We ran HSE06 on hexalithium uranate (#166) and found that its theoretical least direct gap is 4.06 eV and its theoretical band gap with spin-orbit coupling is 3.70 eV.

When Sr10Bi4O3 (I4/mmm) is calculated with r²SCAN+rVV10, the density is 5.94 g/cm³, the energy above competing phases is 78 meV/atom, the cohesive energy is 3.96 eV/atom and the states at Fermi level is 0.37 per eV per atom.

We ran r2SCAN on InS₄Sc₂ (#227) and found that its spread of the superconducting gap over the Fermi surface in r2SCAN, with any correction for spin-orbit coupling is 132 %, its London penetration depth without defects in r2SCAN, with any correction for spin-orbit coupling is 106 nm, its coherence length without defects in r2SCAN, with any correction for spin-orbit coupling is 34 nm, its product of λ and the phonons' mean square energy in r2SCAN, with any correction for spin-orbit coupling is 370 meV² and its logarithmic mean energy of the phonons that couple in r2SCAN, with any correction for spin-orbit coupling is 16.2 meV.

When Fe8Si (C2/m) is calculated with r2SCAN, the volume is 11.5 Å³/atom.

We ran r2SCAN on Sc₅Sn₄ (#64) and found that its magnetic moment is 0.00 μB/atom.

We ran HSE06 with spin-orbit coupling where it matters, at 300 K on Ag₂BeS₄Si (#7) (carriers: electrons) and found that its density-of-states mass of the electrons in HSE06 is 0.27 mₑ.

We ran r2SCAN on Mo₃Si₂V₃ (#155) and found that its formation energy is -0.52 eV/atom.

When ordered Cd₀.₅Zn₀.₅S (#115) is calculated with a fit to the RPA's screening (on r²SCAN's bands), the inverse range of the screening is 1.25 Å⁻¹.

When brannerite-type magnesium metavanadate is calculated with r²SCAN+U, the volume is 11.2 Å³/atom. When it is measured, the volume is 11.28 Å³/atom (diffraction).

We ran r2SCAN on Ga₄La₃Zn₄ (#71) and found that its formation energy is -0.60 eV/atom.

When Sn7GeO16 (Immm) is calculated with strained cells' stresses (r²SCAN), the longitudinal modulus, as AMSET was given it is 345 GPa.

When Ag₂CdSe₂SiTe₂ (#5) is calculated with r²SCAN+rVV10, the magnetic moment is 0.00 μB/atom.

We ran r²SCAN+rVV10 on Cd3Nb6O11 (P-3m1) and found that its volume is 12.8 Å³/atom.

We ran r2SCAN on TiTaN (P3m1) and found that its formation energy is -1.27 eV/atom.

When BaCdS₂ (#62) is calculated with r2SCAN, the electrons' distance to the next band at their edge is 0.40 eV, the holes' least distance to the next band, among the states near their edge is 0.00 eV, the hole mass in the lightest direction is 0.41 mₑ, the hole mass in the heaviest direction is 17.87 mₑ, the distance from the holes' edge to the other spin's is 0.00 eV and the holes' distance to the next band at their edge is 0.04 eV.

We ran r²SCAN, intrinsic part, bands filled at 300 K on AlIr₃Y₂ (#166) and found that its spin Hall conductivity in r2SCAN with the spin along its own flow is 293 ħ/e S/cm and its spin Hall conductivity in r2SCAN is 255 ħ/e S/cm.

We ran r2SCAN on NbO₄Ru (#109) and found that its depth of absorption at 30.4 nm by TDDFT is 10.8 nm, its depth of absorption at 58.4 nm by TDDFT is 7.4 nm, its reflectance at 30.4 nm by TDDFT is 1.63 % and its reflectance at 58.4 nm by TDDFT is 9.1 %.

When bcc gold is calculated with r²SCAN, with independent particles, the film's extinction coefficient k at 365 nm is 1.81 and the film's refractive index n at 365 nm is 1.55.

We ran r2SCAN on C₃Mo₂Zr₂ (#166) and found that its logarithmic mean energy of the phonons that couple in r2SCAN is 25.2 meV, its London penetration depth without defects in r2SCAN is 52 nm, its coherence length without defects in r2SCAN is 52 nm, its spread of the superconducting gap over the Fermi surface in r2SCAN is 28 % and its product of λ and the phonons' mean square energy in r2SCAN is 1109 meV².

We ran r2SCAN on MgSe₃Zn₂ (3 3 1̄) (#9) and found that its surface energy is 0.46 J/m2.

We ran r2SCAN on Ga₄GeSb₂Te (#121) (temperature: 600, carriers: electrons, doping: 19) and found that its polar phonon's effective energy is 23 meV and its longitudinal modulus, as AMSET was given it is 98 GPa.

When palladium(II) selenide (#84) is calculated with r2SCAN, the density is 7.68 g/cm³, the energy above competing phases is -23 meV/atom, the cohesive energy is 3.70 eV/atom and the states at Fermi level is 0.05 per eV per atom. As measured, it has a density of 7.8 g/cm³.

We ran r²SCAN+rVV10 on the (110) surface of HgZn3Se4 (Pmn21) and found that its surface energy is 0.43 J/m2.

When CuInMg₂Se₄ (#121) is calculated with HSE06, the theoretical least direct gap is 1.90 eV.

We ran r²SCAN+U on samarium chromite (#62) (remark: without scattering by spins) and found that its lattice thermal conductivity along a at 300 K by the Boltzmann equation in r2SCAN+U is 8.63 W/(m K), its lattice thermal conductivity along b at 300 K by the Boltzmann equation in r2SCAN+U is 9.78 W/(m K), its lattice thermal conductivity along c at 300 K by the Boltzmann equation in r2SCAN+U is 9.75 W/(m K), its lattice thermal conductivity in its best direction at 300 K by the Boltzmann equation in r2SCAN+U is 9.78 W/(m K) and its mean lattice thermal conductivity with one isotope of each element at 300 K by the Boltzmann equation in r2SCAN+U is 9.57 W/(m K).

When CoO₆Y₃ (#36) is calculated with r2SCAN, the density is 5.29 g/cm³, the energy above competing phases is 46 meV/atom and the cohesive energy is 6.61 eV/atom.

When Ba2CaRh (C2/m) (spin-orbit: if heavy) is calculated with anisotropic Eliashberg theory in r²SCAN, the superconducting temperature by anisotropic Eliashberg theory in r2SCAN, with any correction for spin-orbit coupling is 0.0 K.

When the (100) surface of Na4GaAl2Si3O12Cl (Cc) is calculated with r2SCAN, the surface energy is 1.16 J/m2.

We ran r2SCAN on N₂TiZr₂ (0 1 0) (#12) and found that its work function is 3.37 eV.

We ran r2SCAN on lutetium metaphosphate (#9) and found that its electronic permittivity is 2.47, its lowest optical vibration at Γ is 61 cm⁻¹, its highest vibration at Γ, with the longitudinal shift is 1332 cm⁻¹ and its mean frequency of the polar vibrations is 220 cm⁻¹.

When HfOZr₃ (#12) is calculated with r²SCAN with the coupling to phonons, the Sommerfeld coefficient γ in r2SCAN is 7.82 mJ/(mol K²).

When SrO3 (Aea2) is calculated with r2SCAN, the formation energy is -1.51 eV/atom.